* monoclinic Li$_{2}$CO$_{3}$ (space group #12): PET-OMat-S (machine-learned potential) mean atomic volume 9.5 A^3/atom; vs measured: Li2CO3 (C2/c): volume = 9.74 Å³/atom (diffraction)
* cubic GdRh$_{3}$B (space group #221): GGA-PBEsol a-axis lattice constant 4.163 angstrom, density 10.97 g/cc, mean nearest-neighbour distance 2.254 angstrom, shortest Rh–neighbor distance in the first coordination shell 2.082 angstrom, first-shell Rh bond distance (max.) 2.082 angstrom; vs measured: a = 4.166 Å (cubic perovskite, 13 K, powder XRD)
* ScInO3 (space group R3c), +1% biaxial strain in the (10-10) plane: GGA-PBEsol lattice constant c 14.56 angstrom, density 5.622 g/cc, mean nearest-neighbour distance 2.075 angstrom, shortest In–neighbor distance in the first coordination shell 2.130 angstrom, first-shell In bond distance (max.) 2.285 angstrom, (10$\bar{1}$0) out-of-plane strain -0.910 %
* SiGe (space group Cm), +1% biaxial strain in the (001) plane: CHGNet 0.3.0 (machine-learned potential) strain energy E$_{s}$ 0.754 meV per atom, average in-plane normal stress (+ tensile, − compressive) 0.563 GPa
* Sc2AlN3 (space group I4/mmm): WC computed E$_{gap}$ 0.24 eV
* RuMo2Al (space group Fm-3m): MACE-MPA-0 (machine-learned potential) enthalpy of formation 0.16 eV per atom
* hexagonal InGaSSe (space group #187), at p = 4 GPa: PBE+D3(BJ) mean atomic volume 23.0 A^3/atom
* tetragonal YIn$_{4}$N$_{5}$ (space group #87), -1.5% equibiaxial strain in (001): mBJ electron effective mass m* 0.18 m₀